Calculated properties

AM05 gives MnFe2Al3 (P4/mmm) a calculated energy gap of 0.00 eV.

PET-OMAD-S (machine-learned potential) predicts that hexagonal BaSrAs$_2$ (#187) has a bulk elastic modulus of 36 GPa.

PBEsol predicts that tetragonal AlBN$_2$ (#115) (pressure: 2.5 GPa) (remark: without LO-TO splitting) has a highest Γ-point phonon frequency of 947 cm-1.

PET-OMAD-S (machine-learned potential) gives Ag2AlBSe4 (I-4) a formation enthalpy of -0.31 eV per atom.

r2SCAN+SOC gives tetragonal Mg$_3$Hf$_2$Ru (#123) a formation enthalpy of -0.17 eV per atom.

vdW-DF-cx gives rhombohedral Zr$_2$FeZn$_3$ (#166) a net magnetization of 0.00 μB per atom.

As measured, InN (phase not stated) has a band gap of 0.7 eV (298 K, low doping, approximate). HSE06 predicts that hexagonal InN (indium mononitride) (#194) has a calculated energy gap of 0.39 eV.

r2SCAN+rVV10 gives SnB2O3F2 (P31m) a formation enthalpy of -2.57 eV per atom.

Measurements on Si0.5Ge0.5 (alloy, amorphous) find an optical gap of 1.45 eV (film, hydrogenated a-Si,Ge:H, about 50 at.% Ge, glow discharge, Tauc plot). GLLB-SC gives tetragonal SiGe (#95) (+2.4% uniaxial strain parallel to [001]) a calculated energy gap of 0.72 eV.

PBEsol predicts that orthorhombic V$_5$Pt (#65) (cell parameters taken from Ta$_5$Pt) has an average nearest-neighbor distance of 2.733 Å and a mean radius of the first coordination shell around the vanadium site of 2.963 Å.

HSE06 predicts that hexagonal BaCdBO$_3$F (#174) (cell parameters taken from BaZnBO$_3$F) has a calculated minimum direct band gap of 5.471 eV.

r2SCAN predicts that rhombohedral NiVF$_6$ (#148) (remark: not the ground state) has a max. atomic spin moment m$_s$ of 1.737 μB.

PBEsol gives hexagonal La$_2$AuCuGe$_2$ (#187) a C$_{33}$ of 99.92 GPa, a C$_{44}$ of 45.45 GPa, an orientationally averaged unscreened plasma frequency of 1.774 eV, an in-plane Drude plasma frequency of 2.104 eV, a product of resistivity and electron mean free path, averaged over directions of 64.05 10⁻¹⁶ Ω m² and a resistivity–mean free path product in the basal plane of 47.90 10⁻¹⁶ Ω m².

rVV10 gives HgO (P3221) (+2.4% uniaxial strain along [0001]) (remark: without LO-TO splitting) a highest Γ-point phonon frequency of 534 cm-1.

HSE06 predicts that orthorhombic Cd$_2$MgS$_2$Te (#44) has an average volume per atom of 27.6 A^3/atom.

PBEsol predicts that tetragonal Nb$_2$OsNiSn$_2$ (#122) has a calculated energy gap of 0.22 eV.

WC gives Li5Ag3 (Cmmm) an average DOS within approximately ±0.2 eV of the Fermi level of 0.349 states/eV per atom.

PBEsol gives cubic IrPdMg$_2$ (#225) a bulk resistivity at room temperature of 3.5 μΩ·cm.

PBEsol gives hexagonal BaPt$_3$Ge$_2$ (#191) a calculated energy gap of 0.00 eV.

vdW-DF gives monoclinic ScSbO$_4$ (#13) (remark: doubtful) a harmonic average of the effective mass of holes over crystal directions of 2.622 m₀.

PBEsol predicts that triclinic Mg$_4$Cd$_2$Te$_5$Se (#1) has a polycrystalline longitudinal sound velocity of 3.555 km/s, a S-wave velocity of the polycrystalline material of 1.689 km/s and a Debye temperature from elastic wave velocities of 177.4 K.

r2SCAN gives monoclinic Ba$_4$PdP (#10) (remark: doubtful: the cell may not be fully relaxed) an a-axis length of 7.888 Å, a cell length b of 4.642 Å and a lattice constant c of 8.065 Å.

HSE06 gives cubic LiAgZnIn (#216) a formation enthalpy of -0.18 eV per atom.

As measured, unstrained BeO (wurtzite, P63mc) has a band gap of 10.6 eV. HSE06 gives zinc blende beryllium monoxide (+2% biaxial strain parallel to (110), zero out-of-plane strain) a calculated minimum direct band gap of 8.960 eV.